Compound & Space group & Case & Theory & Remark & Result & experiment \\
\hline
rhombohedral InScGaAlO$_6$ & No. 146 & (1,1) superlattice & MACE-MPA-0 (machine-learned potential) & - & elastic constant C44 77.12 GPa; highest zone-centre vibration of the computed cell 647.5 cm⁻¹; Poisson's ratio (Hill average) 0.308; longitudinal speed of sound in a polycrystal 7.353 km/s; transverse speed of sound in a polycrystal 3.875 km/s; elastic Debye temperature 581.8 K & - \\
Ti6BSi2 & P-62m & - & PET-OMAD-S (machine-learned potential) & - & volume 14 Å³/atom & volume 14.86 Å³/atom (diffraction) \\
Al$_2$TeSe & - & 2D sheet & HSE06@PBE & doubtful & ionization energy 5.6 eV & - \\
WSSe & - & 2D sheet, bilayer, one layer rotated by 180°, S directly above Se & LDA & - & calculated smallest direct gap 1.242 eV & - \\